TiNbMo2 (Imm2, no. 44), [100] axis strained uniaxially by +1.6%
functional: r2SCAN
volume: 16.4 Å³/atom

Pt3Pd3GeSi2 (Amm2), -1.2% biaxial strain in the (001) plane
functional: rSCAN
density of states within about 0.2 eV of the Fermi level: 0.195 states/eV per atom
energy relative to the unstrained cell: 1.942 meV/atom
mean in-plane stress, positive in tension: -1.647 GPa

InOCl, 2D sheet, +1.2% equibiaxial in-plane strain
functional: PBE
ionization potential: 7.78 eV

Bi8Te9 (R-3m, no. 166), [11-20] axis strained uniaxially by +0.75%
functional: PET-MAD-S 1.6+D3(BJ) (machine-learned potential)
volume: 34.9 Å³/atom
expt.: unstrained Bi8Te9 (R-3m): volume 34.02 Å³/atom (diffraction)

Mn6AlGaC2 (P4/mmm)
functional: SevenNet-0 (machine-learned potential)
formation energy: -0.20 eV/atom

AgRuOS (R3m, no. 160)
functional: PBE
volume: 14.6 Å³/atom

GaAl3P3As (Cm), -1% biaxial strain in the (001) plane
functional: HSE06@PBE
computed band gap: 2.03 eV

NaPt2S3 (R-3m, no. 166)
functional: PBEsol
elastic constant C13: 20.73 GPa
elastic constant C33: 39.94 GPa
elastic constant C44: 7.33 GPa
Poisson's ratio (Hill average): 0.313
longitudinal speed of sound in a polycrystal: 3.017 km/s
transverse speed of sound in a polycrystal: 1.575 km/s

Si2GeP4 (P21/m)
functional: PBE
computed band gap: 0.00 eV

MoSe2, 2D sheet
functional: PBE
mean in-plane Young's modulus of the sheet: 103.9 N/m

TaW3Si3Ge (Pmm2, no. 25), (100)-plane biaxial strain: -2.4%
functional: PBEsol
longest distance from Ta to its first shell of neighbours: 2.918 Å
strain normal to the (100) plane: 2.768 %

W2Mo2SeTe7 (Pm, no. 6), (001) biaxial strain, ε∥ = +2%, ε⊥ = 0
functional: PBE+D3(BJ)
density of states within about 0.4 eV of the Fermi level: 0.357 states/eV per atom
energy relative to the unstrained cell: 10.86 meV/atom
mean in-plane stress, positive in tension: 3.555 GPa

AgInPBr (I2_12_12_1, no. 24)
functional: LDA
volume: 26.7 Å³/atom

NaPt4Sb2 (R-3m, no. 166)
functional: PBEsol
remark: doubtful: it includes the strain energy of another functional's geometry
formation energy: -0.26 eV/atom

Mg2Cd3SeTe4 (R3m, no. 160)
functional: PET-OMAD-S+D3(BJ) (machine-learned potential)
remark: without LO-TO splitting
highest zone-center phonon: 307 cm-1

ordered Ge0.125Si0.875 (Cm, no. 8), initialized in the P1 phase
functional: r2SCAN
remark: doubtful: it includes the strain energy of another functional's geometry
formation energy: 0.01 eV/atom

OsIrS4 (P2/m, no. 10), pressurized to 0.5 GPa
functional: rVV10
lattice constant a: 4.995 Å
lattice constant b: 3.525 Å
lattice constant c: 6.193 Å
density: 7.776 g/cm³
mean distance to the nearest neighbour: 2.398 Å
shortest distance from Os to its first shell of neighbours: 2.392 Å

ordered Sc0.75In0.25N (C2/m, no. 12), (001)-plane biaxial strain: +1.5%
functional: PBE
remark: without LO-TO splitting
highest zone-center phonon: 584 cm-1

NiCu7 (Cmmm, no. 65)
functional: WC
remark: doubtful: it includes the strain energy of another functional's geometry
formation energy: 0.01 eV/atom

HfZrO4 (P-4m2), +2% uniaxial strain along [100]
functional: r²SCAN0
computed band gap: 6.95 eV

beta-Si3N4, +2% axial strain along [0001] at fixed cross-section
functional: PBEsol
lowest optical phonon at the zone centre (negative if imaginary): 172.3 cm⁻¹
mean electronic relative permittivity: 4.344
expt.: unstrained Si3N4 (P63/m): electronic permittivity 4

Pb2ZrSnO6 (R3m, no. 160)
functional: PBEsol
hole mass (harmonic mean over directions): 0.870 m_e
energy relative to the P4mm structure: -15.99 meV/atom

Nb2ZrO6 (Immm, no. 71), (001)-plane biaxial strain: -0.75%
functional: SevenNet-l3i5 (machine-learned potential)
volume: 10.9 Å³/atom

TaPtSe2Te2 (P2/m, no. 10)
functional: PBE
density of states within about 0.2 eV of the Fermi level: 0.600 states/eV per atom